Calculated properties

WO2F2 in Cmcm | LDA | atomic volume 12.2 Å^3/atom
thorium titanate (ThTi₂O₆) in P3̄1m, No. 162 | r²SCAN+rVV10 | atomic volume 12.5 Å^3/atom; vs experiment: ThTi2O6 (C2/m): volume 12.84 Å³/atom (diffraction)
Ca₂MgPN in Ima2, No. 46 | r2SCAN | atomic volume 18.6 Å^3/atom
YAlSi in Cmcm | r2SCAN | atomic volume 19.6 Å^3/atom; vs experiment: volume 19.57 Å³/atom (diffraction)
Ti5MoAu2 in P-4m2 | r²SCAN+rVV10 | atomic volume 16.1 Å^3/atom
barium chlorite (Ba(ClO₂)₂) in Imm2, No. 44 | r2SCAN | atomic volume 18.6 Å^3/atom
platinum tetrafluoride (PtF₄) in Fdd2, No. 43 | r²SCAN+rVV10 | atomic volume 12.3 Å^3/atom; vs experiment: volume 12.71 Å³/atom (293 K, diffraction)
KAg₂P in I4/mmm, No. 139 | r²SCAN+rVV10 | atomic volume 26.3 Å^3/atom